First-principles data

NbMo2Se2Te4 in #156, -3% biaxial strain in the (0001) plane | HSE06 hybrid DFT | calculated band gap: 0.00 eV
Bi2Sb2SSeTe4 in #8 | M06-2X | calculated band gap: 2.72 eV
2H-MoTe2 in #194, +1% uniaxial strain along [11-20] | M08-HX | calculated band gap: 2.96 eV; vs experimental value: unstrained MoTe2 (2H, P63/mmc): band gap = 1.0 eV (bulk, indirect)
Cu2InGaS4 in #82, on the lattice of Cu2InGaSe4 | GW (G0W0@PBEsol) | calculated band gap: 2.06 eV
Zr2Rh2AsP in #115 | DFT (PBEsol) | calculated band gap: 1.36 eV
In3GaTeSeS2 in #6 | r2SCAN meta-GGA | calculated band gap: 1.40 eV
Ta2W in I4/mmm | HSE12s | calculated band gap: 0.00 eV
AlInF4 in #15 | HSE03+SOC | calculated band gap: 3.18 eV
BaCa2PSb in #99 | r²SCAN-L | calculated band gap: 1.79 eV
beta-Ag2Se | SCAN+rVV10 | calculated band gap: 0.00 eV; vs experimental value: band gap = 0.2 eV (polycrystal)
InTe in #2 | rVV10 | calculated band gap: 0.00 eV; vs experimental value: InTe (I4/mcm): band gap = 0.22 eV (polycrystal, optical absorption)
Rh3Ir in Pm-3m | HSE06 hybrid DFT | calculated band gap: 0.00 eV
InAl4Sb5 in #44, -1.5% biaxial strain in the (001) plane | mTASK | calculated band gap: 1.80 eV
MoN2 in #187, at 2.5 GPa | MS2 | calculated band gap: 0.91 eV
Ca2HfVSb4 in P2/m, on the lattice of Ca2HfZrSb4 | DFT (PBEsol) | calculated band gap: 0.00 eV
Cs2KI3 in P-3m1 | HSE06 hybrid DFT | calculated band gap: 4.80 eV